DFT results

Task: estimate the PET-MAD-S 1.6 (machine-learned potential) result for Al2GaIn2Sb5 (space group R3m).
Answer: energy of formation -0.2 eV per atom

Q: What does LDA give for Ru2Ni3Zn (space group P4/mmm)?
A: The calculated band gap is 0.0 eV.

Task: estimate the LDA result for Li7Ag2N3 (space group R-3m).
Answer: energy of formation -0.4 eV per atom

Task: estimate the PBEsol result for InH2F (space group P4/mmm).
Answer: energy of formation -0.6 eV per atom

Task: estimate the PBE result for SnTiS4 (space group Imma) (+0.5% uniaxial strain along [001]).
Answer: longest distance from Sn to its first shell of neighbours 2.640 Å and mean transverse strain -0.142 %

Q: What does PBEsol+U give for Os4EuSb12 (space group Im-3)?
A: The net moment is 0.4 μB per atom.
Experimentally, Os4EuSb12 (Im-3) has a saturation moment per atom of 0.353 μB (filled skutterudite, single crystal, printed per Eu).

Task: estimate the revPBE+D3(BJ) result for GeF2 (space group Pnma) (-0.75% biaxial strain in the (001) plane).
Answer: mean electron mass 1.02 electron masses

Task: estimate the PET-MAD-S 1.6 (machine-learned potential) result for Ga3AuLa (space group I-4m2).
Answer: bulk modulus 81 GPa

Task: estimate the r2SCAN result for YAg2Te2F (space group Cmmm).
Answer: density of states within about 0.2 eV of the Fermi level 0.179 states/eV per atom

Task: estimate the PBEsol result for CaCl2-type CaBr2 (space group Pnnm) (-0.5% uniaxial strain along [010]).
Answer: volume 32 Å³ per atom
Experimentally, unstrained CaBr2 (Pnnm) has a volume of 32.74 Å³/atom (diffraction).

Q: What does PET-OMat-S (machine-learned potential) give for GeSi13 (space group R3m)?
A: The shear modulus (Hill average) is 58.84 GPa, the Young's modulus (Hill average) is 143.3 GPa, the elastic constant C11 is 171.3 GPa, the elastic constant C12 is 46.11 GPa, the elastic constant C13 is 37.00 GPa and the elastic constant C33 is 179.8 GPa.

Q: What does PBEsol give for InGa5N6 (space group P3m1) (+3% biaxial strain in the (0001) plane)?
A: The mean electron mass is 0.11 electron masses.